Computed values

tetragonal YCuOTe (No. 129), at 5 gigapascals; HSE; lattice parameter along the a axis 3.927 Å; lattice constant c 9.154 Å; ρ 6.965 g cm⁻³; mean distance to the closest neighbouring atom 2.428 Å; average Te-site bond length (4 nearest neighbors) 2.622 Å
monoclinic PbCdSn2Se4 (No. 12), +1.5% equibiaxial strain in (010); HSE; lattice parameter along the a axis 14.16 Å; b 4.197 Å; lattice constant c 7.508 Å; ρ 6.604 g cm⁻³; mean distance to the closest neighbouring atom 2.900 Å; shortest Pb nearest-neighbour distance 3.059 Å
orthorhombic Mo3Rh5 (No. 38); r²SCAN; lattice parameter along the a axis 4.370 Å; b 5.454 Å; lattice constant c 9.561 Å; ρ 11.70 g cm⁻³; mean distance to the closest neighbouring atom 2.691 Å
rhombohedral KZn2BO3Cl2 (No. 155); r²SCAN; lattice parameter along the a axis 4.948 Å; lattice constant c 26.38 Å; ρ 2.667 g cm⁻³; mean distance to the closest neighbouring atom 1.897 Å [experimental value: a = 4.962, c = 26.386 Å (293 K, X-ray diffraction)]
rocksalt CaSe, uniaxially strained by +1.5% along [111]; r²SCAN; lattice parameter along the a axis 5.958 Å; ρ 3.740 g cm⁻³; mean distance to the closest neighbouring atom 2.979 Å; shortest Se nearest-neighbour distance 2.979 Å; d_max from Se to its first coordination shell 2.979 Å; mean ε_trans -0.378 % [experimental value: unstrained CaSe (cubic, Fm-3m): density 3.8 g/cm³ (298 K); unstrained CaSe (rocksalt, Fm-3m): a = 5.91 Å]
tetragonal Ga2SbBi (No. 115); r²SCAN; lattice parameter along the a axis 4.409 Å; lattice constant c 6.252 Å; ρ 6.424 g cm⁻³; mean distance to the closest neighbouring atom 2.689 Å; average bond length from Ga to its 4 closest atoms 2.703 Å
Bi2Te3-type In2Te3, uniaxially strained by +2.4% along [0001]; r2SCAN+D3(BJ); lattice parameter along the a axis 4.250 Å; lattice constant c 30.12 Å; ρ 6.478 g cm⁻³; mean distance to the closest neighbouring atom 2.929 Å; shortest In nearest-neighbour distance 2.873 Å; d_max from In to its first coordination shell 3.151 Å [experimental value: In2Te3 (tetradymite type, R-3m): a = 4.27, c = 29.65 Å (high-pressure phase); unstrained In2Te3 (F-43m): density 5.8 g/cm³]
orthorhombic Sn2Pb3Si3 (No. 35), +1% equibiaxial strain in (001); r²SCAN; lattice parameter along the a axis 8.864 Å; b 8.958 Å; lattice constant c 6.302 Å; ρ 6.261 g cm⁻³; mean distance to the closest neighbouring atom 2.606 Å; shortest Si nearest-neighbour distance 2.456 Å
tetragonal ScGaAl2N4 (No. 111); r²SCAN; lattice parameter along the a axis 4.515 Å; lattice constant c 4.572 Å; ρ 4.004 g cm⁻³; mean distance to the closest neighbouring atom 1.938 Å; shortest Ga nearest-neighbour distance 1.979 Å; d_max from Ga to its first coordination shell 1.979 Å
rhombohedral Pb2Cd2S3Se (No. 166); HSE; lattice parameter along the a axis 4.063 Å; lattice constant c 40.07 Å; ρ 7.083 g cm⁻³; mean distance to the closest neighbouring atom 2.848 Å; shortest S nearest-neighbour distance 2.766 Å; d_max from S to its first coordination shell 2.954 Å
monoclinic K2ScSbTe4 (No. 10); r²SCAN; lattice parameter along the a axis 7.675 Å; b 4.390 Å; lattice constant c 8.516 Å; ρ 4.573 g cm⁻³; mean distance to the closest neighbouring atom 3.125 Å; interaxial angle β in the conventional cell 107.1 deg
orthorhombic Ca2ThS4 (No. 65); r²SCAN; lattice parameter along the a axis 8.029 Å; b 11.59 Å; lattice constant c 4.140 Å; ρ 3.797 g cm⁻³; mean distance to the closest neighbouring atom 2.812 Å
tetragonal Hf3Nb5Ru4 (No. 139), uniaxially strained by -1% along [001]; r²SCAN; lattice parameter along the a axis 4.522 Å; lattice constant c 20.22 Å; ρ 11.28 g cm⁻³; mean distance to the closest neighbouring atom 2.790 Å; shortest Nb nearest-neighbour distance 2.756 Å; d_max from Nb to its first coordination shell 3.198 Å
trigonal W4Mo2C3Si3 (No. 156); r²SCAN; lattice parameter along the a axis 2.974 Å; lattice constant c 19.52 Å; ρ 11.63 g cm⁻³; mean distance to the closest neighbouring atom 2.327 Å
orthorhombic InAlAsSb (No. 25), at 0.5 gigapascals; r²SCAN; lattice parameter along the a axis 4.293 Å; b 4.340 Å; lattice constant c 6.117 Å; ρ 4.932 g cm⁻³; mean distance to the closest neighbouring atom 2.582 Å; shortest Al nearest-neighbour distance 2.511 Å
RbMoTeO6 (P312); r²SCAN; lattice parameter along the a axis 5.330 Å; lattice constant c 6.180 Å; ρ 4.423 g cm⁻³; mean distance to the closest neighbouring atom 2.062 Å; shortest O nearest-neighbour distance 1.948 Å; d_max from O to its first coordination shell 1.976 Å